| crystal | space group | case | measured | theory | remark | result |
|---|---|---|---|---|---|---|
| half-Heusler ScPdBi | F4̄3m | (100) face | - | DFT-r2SCAN | may be polar | surface formation energy 1.19 J m⁻² |
| CsRh2P2 | I4/mmm | - | - | DFT-r2SCAN | - | shear modulus μ 40 GPa; Young modulus 99 GPa |
| InAl₄N₅ | P2₁ | - | Al0.8In0.2N (alloy, P63mc): band gap 4.44 eV (film, in the basal plane, 300 K, spectroscopic ellipsometry), band gap 4.24 eV (film, along c, 300 K, spectroscopic ellipsometry) | DFT-HSE06 | - | computed smallest valence-to-conduction band separation at the same k-point 4.21 eV; computed band gap with SOC 4.21 eV; density 4.33 g/cm³; decomposition energy ΔE_d (compound minus competing phases) 33 meV per atom |
| Cu₃TaTe₄ | P4̄3m | temperature: 900, bands: hse06, carriers: electrons, doping: 19 | - | strained cells' levels (r2SCAN, without spin-orbit coupling) | - | deformation potential constant E_1 for electrons 2.0 eV |
| Tl₅VO₅ | P1 | nonmagnetic calculation | - | r2SCAN+rVV10 | - | V/N 20.0 Å3/atom |
| DySc₂Ta₃N₆ | P6₃/mcm | - | - | DFT-r2SCAN | 4f levels left out | computed band gap 0.00 eV |
| CdGe₆Te₇ | R3m | - | - | strained cells' levels (r2SCAN, without spin-orbit coupling) | - | deformation potential constant for holes 3.3 eV |
| Sc₄MgO | C2/c | - | - | r2SCAN, with independent particles | - | imaginary part of the film's refractive index at 365 nm 1.98; refractive index n of the film at 365 nm 1.72 |
| In₃Te | Im3̄m | - | - | r2SCAN+rVV10 | - | V/N 29.1 Å3/atom |
| HfTaZnGa₄Si | Pmm2 | spin-orbit: if heavy | - | the bands' velocities (r2SCAN, with PBEsol's spin-orbit correction) | - | r2SCAN plasma energy including any spin-orbit correction 3.32 eV |
| BaSr₃Si₂O₈ | P2₁ | - | - | DFT-r2SCAN | - | shear modulus μ 49 GPa; Young modulus 124 GPa |
| CdZnSb₂ | P2₁/c | - | - | r2SCAN+rVV10 | - | density 6.62 g/cm³; decomposition energy ΔE_d (compound minus competing phases) 10 meV per atom; E_coh 2.19 eV atom⁻¹ |
| TiTaO4 | P21/c | - | - | DFT-r2SCAN | - | maximum on-site magnetic moment 0.61 μ_B; volume magnetization μ_0M 0.00 T; energy gain of the FM state over the most stable alternative spin configuration -16 meV per magnetic atom |
| γ-GaSe | - | - | GaSe (phase not stated): formation enthalpy -35 kcal/mol (298 K, combustion calorimetry) | r2SCAN+rVV10 | - | formation energy from the elements -0.68 eV atom⁻¹ |
| SC16 GaAs | - | (201) face | GaAs (F-43m): surface energy 0.76 J/m² ((110) face, fracture surface energy) | r2SCAN+rVV10 | - | surface formation energy 0.86 J m⁻² |
| PtAu₂Al₆ | I4/mmm | - | - | DFT-r2SCAN | - | difference in %R between polarizations (λ = 633 nm) 1 points |
| ZrNb₃O₆ | P6₃22 | (112̄0) face | - | DFT-r2SCAN | - | surface formation energy 1.52 J m⁻² |
| MgPa₂O₆ | Immm | element: Mg | - | harmonic phonons in HSE06 (as a correction to r2SCAN's) | - | lowest ω_opt(Γ) from HSE06 (< 0 if imaginary) 79 cm^-1; HSE06 hybrid-functional frequency of the top Gamma-point mode excluding the LO shift 685 cm^-1; lowest phonon frequency at cell-doubling wavevectors (HSE06, negative if imaginary) -137 cm^-1; HSE06 imaginary soft-mode frequency (most negative value, 0 if none) -137 cm^-1; upper limit of the phonon spectrum calculated with HSE06 708 cm^-1 |
| geikielite (MgTiO₃) | - | - | volume 10.25 Å³/atom (diffraction) | r2SCAN+U | - | V/N 10.3 Å3/atom |
| zinc-blende ZnS | F4̄3m | - | band gap 3.6 eV (β, 0 K) | G0W0 from r2SCAN | - | G0W0-corrected r2SCAN minimum direct band gap 3.73 eV; r2SCAN-based G0W0 direct–fundamental gap difference 0.00 eV |
| Cu₄Co₃AlO₈ | P2/m | - | - | r2SCAN+U | - | formation energy from the elements -1.39 eV atom⁻¹ |
| orthorhombic GeS | - | - | smallest direct gap 1.6 eV (single crystal, room-temperature absorption), band gap 1.65 eV | DFT-HSE06 | - | computed smallest valence-to-conduction band separation at the same k-point 0.67 eV; computed band gap with SOC 0.33 eV |
| NF₃ | I4̄3d | - | - | DFT-HSE06 | - | computed smallest valence-to-conduction band separation at the same k-point 9.17 eV |
| vacancy-ordered double perovskite Cs2TeCl6 | Fm-3m | - | - | rev-vdW-DF2 | - | net magnetization 0.00 Bohr magnetons per atom |